Benchmark for Cu(SCN)2 (P-1)

Volume: measured: 17.25 Å³/atom (300 K, diffraction) | calculated: PBE+D3(BJ) 16.74 Å³/atom; rev-vdW-DF2 17.01 Å³/atom; r²SCAN+rVV10 16.7 Å³/atom; vdW-DF-cx 16.67 Å³/atom; DFT (LDA) 15.6 Å³/atom; rVV10 17.21 Å³/atom
Band gap: measured: 1.3 eV (optical gap, give or take 0.1, at an unstated temperature, by diffuse reflectance, on a powder) | calculated: hybrid DFT (HSE06) 2.23 eV; DFT (PBE) 0.00 eV; rVV10+SOC 0.39 eV; GW (G0W0 from r²SCAN) 2.07 eV; vdW-DF-cx 0.00 eV; rev-vdW-DF2 0.00 eV; PBE+D3(BJ) 0.00 eV; LDA+U 0.61 eV; PBEsol+DMFT 0.00 eV; DFT (LDA) 0.00 eV; r²SCAN+rVV10 0.88 eV; r²SCAN+D4 0.00 eV; Hartree-Fock 11.46 eV; rVV10 0.41 eV
Density: measured: 2.356 g/cm³ | calculated: PBE+D3(BJ) 2.545 g/cm³; rev-vdW-DF2 2.51 g/cm³; rVV10 2.477 g/cm³; r²SCAN+rVV10 2.55 g/cm³